DFT results

Hf2InC MAX phase by rVV10 => a 3.345 Å, unit-cell parameter c 14.913 Å [experimental value: a = 3.3, c = 14.73 Å (MAX phase)]
alpha-BaZn2As2 in Pnma by revPBE => a 10.234 Å, b-axis length 4.319 Å, unit-cell parameter c 11.051 Å [experimental value: a = 10.01, b = 4.246, c = 10.91 Å (diffraction, on the paper's own axes)]
Th3N4 in R-3m by r2SCANh => a 3.867 Å, unit-cell parameter c 27.466 Å [experimental value: a = 3.875, c = 27.39 Å]
Fe2MnGa in Fm-3m by RPBE => a 5.736 Å
HoAu2 in I4/mmm by r2SCAN0 => a 3.686 Å, unit-cell parameter c 8.944 Å [experimental value: a = 3.675 Å (C11 type)]
hexagonal HoMnO3 in P63cm by PBE+D3 => a 6.076 Å, unit-cell parameter c 11.456 Å [experimental value: a = 6.134, c = 11.406 Å (hexagonal, polycrystal, 298 K, X-ray diffraction)]
LiCa3OsO6 in R-3c by r2SCANh => a 9.237 Å, unit-cell parameter c 10.718 Å [experimental value: a = 9.274, c = 10.78 Å (290 K, diffraction)]
RhSi in P21/c by SCAN => a 4.548 Å, b-axis length 4.561 Å, unit-cell parameter c 5.528 Å, beta 115.96 deg [experimental value: a = 4.588, b = 4.568, c = 5.535 Å (on the paper's own axes)]